SnZn3O4 (C2/m) was studied in PBE+D3(BJ), where its calculated smallest valence-to-conduction band gap at the same k-point equals 1.368 eV.
Within GW (G0W0 from PBEsol), 3R-molybdenum ditelluride (R3m) is found to have a calculated smallest valence-to-conduction band gap at the same k-point of 1.304 eV. Experiment gives MoTe2 (P63/mmc) a smallest direct gap of 1.03 eV (room-temperature photoluminescence).
Within LAK, Pb3SnS4 (P4/mmm) is found to have a calculated smallest valence-to-conduction band gap at the same k-point of 0.607 eV.
TaVO5 (Pm) (at 6 GPa) was studied in GW (G0W0 from PBE), where its calculated smallest valence-to-conduction band gap at the same k-point equals 2.691 eV.
CSi3 (P3) was studied in mBJ, where its calculated smallest valence-to-conduction band gap at the same k-point equals 1.561 eV.
Within hybrid DFT (HSE06), a sheet of PbSnO2 is found to have a calculated smallest valence-to-conduction band gap at the same k-point of 3.280 eV.
Within hybrid DFT (HSE06), ZnTe (zinc telluride) (F-43m) is found to have a calculated smallest valence-to-conduction band gap at the same k-point of 2.004 eV. In the lab, ZnTe (F-43m) shows a band gap of 2.26 eV (298 K).
Within hybrid DFT (HSE06), scheelite-type silver pertechnetate (+2% uniaxial strain along [001]) is found to have a calculated smallest valence-to-conduction band gap at the same k-point of 2.965 eV.
Cs2SnBr3I3 (R3m) (+1% biaxial strain in the (11-20) plane) was studied in HSE06@PBE, where its calculated smallest valence-to-conduction band gap at the same k-point equals 1.421 eV. Experimentally, unstrained Cs2SnBr3I3 (cubic, Fm-3m) has a band gap of 1.43 eV.
Within rSCAN, anatase-type ZrO2 (I41/amd) is found to have a calculated smallest valence-to-conduction band gap at the same k-point of 4.746 eV. Experiment gives ZrO2 (monoclinic, P21/c) a smallest direct gap of 5.3 eV (electron energy loss spectroscopy).
Within HSE06@PBE, Tl2SiF6 (thallium(I) hexafluorosilicate) (Fm-3m) is found to have a calculated smallest valence-to-conduction band gap at the same k-point of 6.032 eV.
Within GW (G0W0 from PBE), RbF (P63/mmc) is found to have a calculated smallest valence-to-conduction band gap at the same k-point of 8.122 eV. As measured, RbF (Fm-3m) has a band gap of 10.3 eV.
WMoO6 (P21/m) was studied in HSE06@PBE, where its calculated smallest valence-to-conduction band gap at the same k-point equals 3.750 eV.
In4Se3S (P3m1) was studied in PBE0@PBE, where its calculated smallest valence-to-conduction band gap at the same k-point equals 1.745 eV.
Within HSE06@PBE, Pb5CdTe6 (C2/m) is found to have a calculated smallest valence-to-conduction band gap at the same k-point of 1.253 eV.
rutile zinc difluoride (P4_2/mnm) was studied in PBEsol+U, where its calculated smallest valence-to-conduction band gap at the same k-point equals 4.469 eV. In the lab, it shows a band gap of 7.0 eV.